DFT results

γ-tritin tetranitride, r2SCAN-optimized structure | HISS | theoretical least direct gap 2.45 eV [experiment: band gap 1.6 eV (powder, soft X-ray absorption and emission spectroscopy)]
C15 ZrCr2 in No. 227 | r2SCAN+D3 | isotropic shear modulus 59.0 GPa | isotropic Young's modulus 139 GPa | isotropic Poisson's ratio 0.181
Ca2Fe2O5 in Pnma | GGA-PBE | spin moment of Fe 3.48 μB [experiment: ordered moment 4.5 μB (for Fe, 4.2 K)]
P1 Rb1 Se6 in No. 29 | GGA-PBE | volume 32.2 Å³ per atom [experiment: volume 28.92 Å³/atom (293 K, diffraction)]
Mn3Al2Si3O12 in Ia-3d | PBE+U (remark: in its own antiferromagnetic order) | net moment 0.00 μB per atom
beta-tripotassium hexafluoroaluminate | r²SCAN | lattice constant a 13.263 Å | lattice constant c 8.573 Å
C2 Ce1 Ni1 in No. 38 | revPBE | volume 13.3 Å³ per atom
Gd5 Si3 in No. 193 | BEEF-vdW | net moment 4.70 μB per atom
Ba3 O9 Sb2 Zn1 in No. 194 | r2SCAN0 | lattice constant a 5.833 Å | lattice constant c 14.389 Å [experiment: a = 5.854, c = 14.45 Å (diffraction)]
honeycomb lithium iridate | SCAN | theoretical least direct gap 0.30 eV [experiment: band gap 0.34 eV (optical conductivity onset)]
huntite-type gadolinium ferroborate | revPBE | bulk modulus 145 GPa
Au1 La1 Sb2 in No. 129 | GGA-PBEsol | volume 25.3 Å³ per atom [experiment: volume 25.66 Å³/atom (diffraction)]
dwornikite (NiSO4·H2O) | PBE+U | energy of formation -1.50 eV per atom
defect chalcopyrite cadmium indium telluride | r2SCAN+D4 | volume 35.7 Å³ per atom [experiment: volume 34.10 Å³/atom (diffraction)]
Heusler Cu2MnIn | r2SCAN+D3 | spin moment of Mn 3.94 μB
scheelite calcium wolframate | r²SCAN | longitudinal speed of sound 4.71 km/s | transverse speed of sound 2.50 km/s | Debye temperature 351 K [experiment: longitudinal speed of sound 4.697 km/s (tetragonal, 293 K, Hill average of single-crystal elastic constants), transverse speed of sound 2.466 km/s (tetragonal, 293 K, Hill average of single-crystal elastic constants), Debye temperature 349.1 K (tetragonal, 293 K, from elastic constants, Hill average of measured adiabatic single-crystal elastic constants)]